With DFT-HSE06, we obtain for ZrTa2NbN4 (space group P-6m2) an electronic density of states near the Fermi level (within about 0.4 eV) of 0.191 states/eV per atom. With r²SCAN+SOC, we obtain for In substituting for Ge in BaNiGe (space group Pnma) (1 in 8) an electronic density of states near the Fermi level (within about 0.4 eV) of 0.584 states/eV per atom. Calculations on Ge substituting for Si (6-fold site) in BaAu6Si8 (space group R-3) (1 in 16) with rev-vdW-DF2 yield an electronic density of states near the Fermi level (within about 0.4 eV) of 0.360 states/eV per atom. Calculations on the neutral O interstitial in Ti2Pt (space group I4/mmm) (27-atom cell) with DFT-r2SCAN yield an electronic density of states near the Fermi level (within about 0.4 eV) of 0.652 states/eV per atom. With rVV10, we obtain for a neutral Ga-on-P antisite (next to 3 B) in GaB3N2P2 (space group Cm) (32-atom cell) an electronic density of states near the Fermi level (within about 0.4 eV) of 0.070 states/eV per atom. Calculations on a neutral Al-on-Co antisite in CoCuAl2 (space group Fm-3m) (32-atom cell) with DFT-HSE06 yield an electronic density of states near the Fermi level (within about 0.4 eV) of 0.312 states/eV per atom. Calculations on substitutional Au on the Rh site (next to 4 Ni and 8 Rh) in Rh3Ni2 (space group I4/mmm) (1 in 15) with BEEF-vdW yield an electronic density of states near the Fermi level (within about 0.4 eV) of 1.736 states/eV per atom. With HSEsol, we obtain for trimanganese silicide (space group Fm-3m) (remark: doubtful: the run may have ended in a false, metastable or unconverged electronic or spin state) an electronic density of states near the Fermi level (within about 0.4 eV) of 0.317 states/eV per atom, a spin polarization ratio near the Fermi energy of -90.75 % and a max. atomic spin moment m_s of 1.166 Bohr magnetons. As measured, it has an ordered moment of 0.19 μB (single crystal, for Mn, single-crystal neutron diffraction).